C3H5ClCu2N4S (C2/c): theory against experiment

### Volume
| source | value | notes |
|---|---|---|
| r2SCAN+rVV10 | 11.85 Å³/atom | calculated |
| measured | 12.43 Å³/atom | 296 K, diffraction |